With HSE06, we obtain for a neutral O vacancy in Fr₂MoOCl₅ (I4mm) (supercell size: 36 atoms) a calculated widest gap near the Fermi level of 1.886 eV, a calculated gap between filled and empty levels of 1.886 eV, a net spin moment of the cell of 6 μB and a largest spin moment on one atom of 2.179 μB.
With B1WC, we obtain for CsIO3 (Pmn21) a calculated widest gap near the Fermi level of 4.429 eV and a calculated gap between filled and empty levels of 4.429 eV. As measured, CsIO3 (R3m) has a band gap of 4.2 eV (powder).
Calculations on neutral interstitial H in Al₂NP (Pmn2₁) (supercell size: 32 atoms) with HSE06 (remark: doubtful) yield a calculated widest gap near the Fermi level of 0.690 eV, a net spin moment of the cell of 0.500 μB and a largest spin moment on one atom of 0.110 μB.
Calculations on Rb₂CdNiF₆ (Fm-3m) with r²SCAN+rVV10 (remark: not the ground state) yield a calculated widest gap near the Fermi level of 3.010 eV and a calculated gap between filled and empty levels of 3.010 eV.